We ran PBEsol on Mn5NiSn2N2 (space group I4/mmm) (remark: doubtful) and found that its bulk modulus B is 140 GPa.

When Mg2PbS4Sn (space group Pmm2, no. 25) is calculated with PBEsol, the mean atomic volume is 21 Å3/atom.

When LaAg2Al2 (space group I4/mmm) (+1% uniaxial strain along [110]) is calculated with HSE06, the electronic density of states near the Fermi level (within about 0.2 eV) is 0.443 states/eV per atom, the ΔE vs. the undeformed cell is 0.535 meV/atom and the stress along the uniaxial loading direction (positive for tension) is 0.793 GPa.

When SiC (space group Amm2) is calculated with PBEsol (remark: without LO-TO splitting), the highest Γ-point phonon frequency is 762 cm⁻¹. Measurements on SiC (3C (zinc blende), F-43m) find a highest zone-centre phonon of 797.5 cm⁻¹ (292 K, FTIR reflectance).

We ran LDA on SrGa2O4 (strontium gallate) (space group Fd-3m, no. 227) and found that its electron band mass is 0.28 m₀.

We ran PET-OMat-S+D3(BJ) (machine-learned potential) on YAgTe2 (space group P2/m) and found that its isotropic shear modulus μ (Hill approximation) is 14.90 GPa, its polycrystalline Young's modulus (Hill) is 39.60 GPa, its ν_H is 0.329, its polycrystalline longitudinal sound velocity is 3.059 km/s, its transverse acoustic velocity v_T in polycrystalline form is 1.544 km/s and its θ_D from the mean sound velocity is 165.8 K.

When HfS8Zr3 (space group Pm, no. 6) is calculated with r2SCAN+D3(BJ), the directional harmonic mean hole mass ⟨1/m_h*⟩⁻¹ is 0.820 m₀, the max. Γ phonon freq. (computed cell) is 351.2 cm⁻¹ and the mixing energy relative to HfS2 and ZrS2 in the R-3m structure is 0.562 meV/atom.

We ran PBEsol on PdCu2In (space group P4/mmm) and found that its electronic density of states near the Fermi level (within about 0.2 eV) is 0.386 states/eV per atom, its average v_F is 7.272 10⁵ m/s, its isotropic shear modulus μ (Hill approximation) is 47.24 GPa, its polycrystalline Young's modulus (Hill) is 128.1 GPa, its elastic modulus C11 is 191.5 GPa and its elastic modulus C12 is 129.8 GPa.